Simulation summary

Ta₂CN in Pmmn / GGA-PBEsol (remark: doubtful: it includes the strain energy of another functional's geometry) / relative energy vs. Pmmm ordering: 9.867 meV per atom
LaBi in Fm-3m / RPBE / V/N: 38.0 Å³ per atom
AlTaO₄ in I4₁md, +3% biaxial strain in the (001) plane / GGA-PBE / V/N: 11.1 Å³ per atom [experimental value: unstrained AlTaO4 (C2/m): volume = 11.73 Å³/atom (diffraction)]
rutile-type SiO₂ / AM05 / V/N: 7.9 Å³ per atom [experimental value: volume = 7.77 Å³/atom (diffraction)]
Al₄P₃As in R3m, +0.5% uniaxial strain along [11-20] / GGA-PBEsol / calculated band gap Eg: 1.12 eV
NbMoCSi in R3m, -1.2% biaxial strain in the (11-20) plane / GGA-PBEsol / V/N: 13.2 Å³ per atom
GaAlP2 in P-4m2 / DFT-LDA / directional harmonic mean hole mass ⟨1/mh*⟩⁻¹: 0.254 m_e
Ba₂HfZrO₆ in Fm-3m, -3% biaxial strain in the (001) plane / HSE06@PBE / calculated band gap Eg: 5.15 eV
Ba2TiSnO6 in P4/mmm, +2% uniaxial strain along [001], other dimensions held / GGA-PBEsol / strain energy Es: 4.166 meV per atom / uniaxial stress (tension positive): 5.285 GPa
rock-salt MgSe in Fm-3m / GW (G0W0@PBEsol) / calculated min. direct gap: 3.817 eV [experimental value: MgSe (zincblende, F-43m): band gap = 4.0 eV]
FeCoPdCu in Pmmm / GGA-PBE / electronic density of states near the Fermi level (within about 0.2 eV): 0.799 states/eV per atom / average Fermi velocity: 2.878 10⁵ m/s / spin polarization around the Fermi energy: -60.72 % / max. atomic spin moment ms: 2.947 μB
Ca₅ZnO₆ in P-6m2, +3% biaxial strain in the (0001) plane, other dimensions held / PBE+D3 / directional harmonic mean hole mass ⟨1/mh*⟩⁻¹: 3.467 m_e
Se₂S in C2, -1% biaxial strain in the (001) plane / DFT-LDA / calculated min. direct gap: 0.534 eV
Mg₂MnSe₃ in C2/m / GGA-PBEsol / directional harmonic mean hole mass ⟨1/mh*⟩⁻¹: 0.499 m_e / max. atomic spin moment ms: 4.206 μB
BaSrZn₂O₂S₂ in Amm2, -2.25% biaxial strain in the (001) plane, other dimensions held / GGA-PBEsol / directional harmonic mean hole mass ⟨1/mh*⟩⁻¹: 0.625 m_e / average in-plane stress (tensile positive): -4.361 GPa
CoAuTl₂Al₂ in R-3m / r²SCAN / electronic density of states near the Fermi level (within about 0.2 eV): 0.510 states/eV per atom